## Y<sub>2</sub>Ni<sub>2</sub>Al (Immm)
PBEsol+DMFT results
calculated band gap: 0.0 eV

## Y<sub>3</sub>IrNi<sub>2</sub> (P4/mmm)
HSE03 results
calculated band gap: 0.0 eV

## kesterite-type copper zinc tin sulphide
evGW0@r2SCAN results
calculated band gap: 1.0 eV

## CoAgSn<sub>4</sub> (P4/mmm)
PBEsol results
calculated band gap: 0.0 eV

## In3GaSe4 (R3m), -1.5% biaxial strain in the (0001) plane
evGW0@r2SCAN results
calculated band gap: 1.7 eV

## NaBGeO<sub>4</sub> (I-4)
MS2 results
calculated band gap: 5.1 eV

## PbLa<sub>2</sub>TiO<sub>6</sub> (R-3)
evGW0@r2SCAN results
calculated band gap: 3.3 eV

## NaLi2AgI4 (I-42m), -1.5% uniaxial strain along [110]
optB88-vdW results
calculated band gap: 3.0 eV

## Mg<sub>2</sub>PtSi (P6<sub>3</sub>/mmc), on the lattice of Mg2PtAl
HISS results
calculated band gap: 0.0 eV

## Ca2Rh3Zn (R-3m)
HSEsol results
calculated band gap: 0.0 eV

## NbPdGa (Fmm2)
PBEsol results
calculated band gap: 0.0 eV

## InAlN2 (P3m1), at 5 GPa
GLLB-SC results
calculated band gap: 2.1 eV
experiment: Al0.5In0.5N (alloy, wurtzite, P63mc): optical gap = 2.56 eV (film, sputtered on sapphire, degenerate n-type 10^20-10^21 cm-3, Burstein-Moss shifted)

## CdSnP<sub>2</sub> (cadmium tin diphosphide) (I-42d), on the lattice of ZnSnP2
PBEsol+SOC results
calculated band gap: 0.9 eV
experiment: unstrained CdSnP2 (chalcopyrite, I-42d): band gap = 1.16 eV

## BaAsSi (P-6m2)
PBEsol results
calculated band gap: 0.0 eV

## NaRhSe<sub>2</sub> (R-3m)
rev-vdW-DF2 results
calculated band gap: 0.5 eV

## MgVGe (P4/nmm)
LDA results
calculated band gap: 0.0 eV

## zinc-blende aluminium antimonide, +2.4% biaxial strain in the (110) plane
N12-SX results
calculated band gap: 1.6 eV
experiment: unstrained AlSb (F-43m): band gap = 1.63 eV (300 K)

## KHgSb (P6<sub>3</sub>/mmc)
HSE06 results
calculated band gap: 0.0 eV
experiment: band gap = 0.2 eV (roughly, an indirect gap, at 10 K, by angle-resolved photoemission, on a single crystal)

## SrNiTeO<sub>6</sub> (P312), +1.2% biaxial strain in the (0001) plane
HSE06 results
calculated band gap: 3.1 eV

## SnPtS<sub>2</sub>TeSe (C2/m), -2.4% uniaxial strain along [010]
N12-SX results
calculated band gap: 1.3 eV

## Cu<sub>3</sub>Sn (I4/mmm)
HSEsol results
calculated band gap: 0.0 eV
experiment: Cu3Sn (Cmcm): band gap = 0 eV (metallic, no gap)

## Ca<sub>10</sub>CuAg (I4/mmm)
HSE06 results
calculated band gap: 0.0 eV

## MgGeP2O8 (C2/m), +2% uniaxial strain along [001]
r2SCAN+D3(BJ) results
calculated band gap: 4.4 eV

## LaYO<sub>3</sub> (lanthanum yttriate) (P3m1), -2.25% biaxial strain in the (0001) plane
PBEsol results
calculated band gap: 4.1 eV